DFT results

PBE predicts that LiInO (C2/m) (at 8 GPa) has an average DOS within approximately ±0.4 eV of the Fermi level of 0.137 states/eV per atom.
r²SCAN+D3(BJ) gives Hf4ZrSe10 (P-3m1) (-2.4% biaxial strain in the (0001) plane) a (0001) out-of-plane strain of 1.014 %.
PBEsol gives HfTa2C3 (I4/mmm) an average DOS within approximately ±0.4 eV of the Fermi level of 0.284 states/eV per atom.
PBEsol predicts that ordered Ge₀.₆Sn₀.₄Te (C2/m) has a D_calc of 6.515 g/cm³, an average distance from each atom to its closest neighbor of 2.965 Å, a cell length a of 13.53 Å, a lattice parameter b of 6.069 Å, a unit cell dimension c of 9.573 Å and a ∠(a, c) of the conventional cell of 134.8 deg.
PET-OMat-S (machine-learned potential) gives PdFe2Co (P-6m2) a heat of formation of 0.07 eV atom⁻¹.
PBEsol predicts that Ti₂WHfO₈ (Pmmm) has a heat of formation of -2.86 eV atom⁻¹.
PBEsol predicts that Zn₄SiS₆ (Cc) has an effective mass of electrons of 0.23 m_e.
As measured, unstrained SiO2 (P42/mnm) has a highest zone-centre phonon of 966.2 cm⁻¹ (Raman). PET-OMAD-S+D3(BJ) (machine-learned potential) predicts that SiO2 (Fd-3m) (-2.4% uniaxial strain along [111]) (remark: without LO-TO splitting) has a maximum zone-center phonon frequency (no LO-TO splitting) of 1221 cm-1.
rSCAN predicts that a 2D sheet of MoO₃ (molybdenum(VI) oxide) (+0.75% biaxial strain in its plane) has a VBM depth below vacuum of 8.98 eV.
r2SCAN predicts that ordered CdSe₀.₂₅Te₀.₇₅ (Cm) has a minimum distance from Cd to any other atom of 2.688 Å.
PBE predicts that Na2CO3 (C2/m) (+3.6% biaxial strain in the (100) plane, other dimensions held) (remark: doubtful) has a hole effective mass mh* harmonically averaged over directions of 3.221 m_e.
HSE06 predicts that Ti2CO2 (I-4m2) (at 12 GPa) has a calculated Eg (direct) of 1.508 eV.
PET-OMat-S (machine-learned potential) predicts that Pb₂ScSbO₆ (I4/mmm) has a volume per atom of 13.7 Å3/atom.
PBEsol predicts that a sheet of WSeTe (+2% uniaxial strain in its plane, at right angles to a shortest lattice vector, other dimensions held) has an average distance from each atom to its closest neighbor of 2.590 Å, a vertical distance between the top and bottom atoms of 3.737 Å, a minimum first-shell distance around W of 2.531 Å and a longest W–X distance (X = first-shell neighbor) of 2.717 Å.
PBEsol gives NbMo2CrN4 (P2/m) (+2.25% uniaxial strain along [100]) an average DOS within approximately ±0.2 eV of the Fermi level of 0.513 states/eV per atom, a near-EF spin polarization of -6.45 %, a maximum site-projected spin moment of 0.527 μ_B, a strain energy Es of 6.432 meV atom⁻¹ and a tension-positive uniaxial stress of 9.706 GPa.
PBE predicts that IrLaGe₃ (I4mm) (at 4 GPa) has an average DOS within approximately ±0.2 eV of the Fermi level of 0.312 states/eV per atom.